First-principles data

LaRh2Ge2 (I4/mmm) was studied in r²SCAN, where its crystal density equals 8.71 g/cm³, its E_compound − E_competing phases equals -48 meV/atom, its cohesion energy equals 5.48 eV/atom and its DOS at the Fermi level equals 0.48 per eV per atom.
Within r2SCAN+U, monoclinic ferric vanadate (FeVO₄) (P2₁/c, #14) is found to have a volume of 16.3 Å^3/atom. Experimentally, FeVO4 (Cmcm) has a volume of 11.86 Å³/atom (diffraction).
Within r²SCAN, trigonal K₃AlV₂O₈ (P3̄m1, #164) is found to have a calculated bandgap energy of 3.71 eV.
NaLiF2 (R-3m) was studied in r²SCAN, where its crystal density equals 2.82 g/cm³, its E_compound − E_competing phases equals 40 meV/atom and its cohesion energy equals 4.12 eV/atom.
Within r2SCAN+rVV10, trigonal CsMn₄As₃ (P3̄m1, #164) is found to have a volume of 23.7 Å^3/atom.
tetragonal germanium disulfide (GeS₂) (P4₂/nmc, #137) was studied in HSE06, where its calculated bandgap energy equals 2.27 eV. As measured, GeS2 (amorphous, glass) has an optical gap of 3.2 eV (approximate).
orthorhombic Tl₂MnFe₂S₅ (Imm2, #44) was studied in r²SCAN, where its magnetic moment equals 0.00 μ_B/atom.
Within PBE, orthorhombic CrNbS₂Cl₄ (Fdd2, #43) is found to have a crystal density of 2.96 g/cm³, an E_compound − E_competing phases of 112 meV/atom and a cohesion energy of 3.89 eV/atom.
orthorhombic SmLuO₃ (Pnma, #62) was studied in PBE, where its formation energy per atom equals -3.42 eV/atom.
orthorhombic CuTe₂I (C222₁, #20) was studied in r2SCAN+D3, where its formation energy per atom equals -0.10 eV/atom.
monoclinic Tl₂Hg₃Se₃S (C2, #5) was studied in HSE06, where its calculated bandgap energy equals 1.87 eV.
Within r²SCAN, MgAu6Sb (P4/mmm) is found to have a volume of 18.4 Å^3/atom.
Within r2SCAN+rVV10, NaScSe2 (R-3m) is found to have a crystal density of 4.15 g/cm³, an E_compound − E_competing phases of -143 meV/atom and a cohesion energy of 4.54 eV/atom.
Within GW (G0W0@r2SCAN), monoclinic IrTeCl (C2/m, #12) (start: r²SCAN) is found to have a calculated bandgap energy of 1.65 eV.
orthorhombic ZrTi₂As₂ (Pnma, #62) was studied in r²SCAN, where its volume equals 17.8 Å^3/atom.
orthorhombic YPtSi (Pnma, #62) was studied in r²SCAN, where its crystal density equals 9.27 g/cm³, its cohesion energy equals 6.11 eV/atom and its DOS at the Fermi level equals 0.405 per eV per atom.